DFT (r2SCAN) gives Nb2TiC3 in Immm a modulus of rigidity of 215 GPa and a Young's modulus E of 519 GPa.

r²SCAN+D4 gives GeSiS3 in P21/c a modulus of rigidity of 13 GPa and a Young's modulus E of 31 GPa.

As measured, La2Ni9Al (alloy, P6/mmm) has a shear modulus of 57.87 GPa (0 K, resonant ultrasound). As measured, LaNi4.5Al0.5 (alloy, P6/mmm) has a Young's modulus of 151.2 GPa (0 K, resonant ultrasound). DFT (r2SCAN) gives La2Ni9Al in Cmmm a modulus of rigidity of 59 GPa and a Young's modulus E of 155 GPa.

DFT (r2SCAN) gives CdHg4Se4S in Imm2 a modulus of rigidity of 14 GPa and a Young's modulus E of 39 GPa.